CuHP2O6 (space group R32) was studied in DFT (PBEsol), where its ρ equals 5.025 g/cm^3, its mean nearest-neighbor separation equals 1.700 Å, its unit cell dimension a equals 4.586 Å, its c lattice constant equals 12.11 Å and its average distance from the Cu site to its 3 nearest neighbors equals 1.860 Å. ZrCu (space group Cm) (+0.8% axial strain in the [100] direction) was studied in MACE-MPA-0 (machine-learned potential), where its E_strained − E_unstrained equals 0.172 meV per atom and its uniaxial stress σ (positive in tension) equals 0.376 GPa. W4SeS7 (space group Cm) was studied in PBE+D3(BJ), where its volume per atom equals 17.7 Å³/atom. Within DFT (PBEsol), ZnCd2MgSe4 (space group Cm) is found to have an average distance from the Se site to its 4 nearest neighbors of 2.576 Å. B2 nickel monoaluminide (space group Pm-3m) was studied in r2SCAN meta-GGA, where its volume per atom equals 11.7 Å³/atom. In experiments on NiAl (Pm-3m), the volume is 11.96 Å³/atom (diffraction). vacancy-ordered double perovskite K2PtBr6 (space group Fm-3m) was studied in DFT (PBEsol), where its CBM effective mass equals 0.41 m_0. LaYAl2O6 (space group R32) (-1% biaxial strain in the (0001) plane) was studied in DFT (PBE), where its volume per atom equals 10.6 Å³/atom. In5AgTe3 (space group P-62m) was studied in PET-OMAD-S (machine-learned potential), where its volume per atom equals 27.0 Å³/atom. Ga8SeS7 (space group P3m1) (at 0.5 GPa) was studied in PBE+D3(BJ), where its unit cell dimension a equals 3.619 Å, its c lattice constant equals 30.77 Å, its ρ equals 4.096 g/cm^3 and its mean nearest-neighbor separation equals 2.368 Å. Within DFT (PBE), Mg3Sb2 (space group P-3m1) is found to have a heat of formation of -0.37 eV per atom. When Mg3Sb2 (P-3m1) is measured, the formation enthalpy is -300.1 kJ/mol. Within PET-OMat-S (machine-learned potential), NbVCN (space group P3m1) ((11-20) biaxial strain, ε = -1.5%) is found to have a volume per atom of 9.8 Å³/atom. Within DFT (PBEsol), GaInRb2Se4 (space group I-42m) is found to have a CBM effective mass of 0.21 m_0.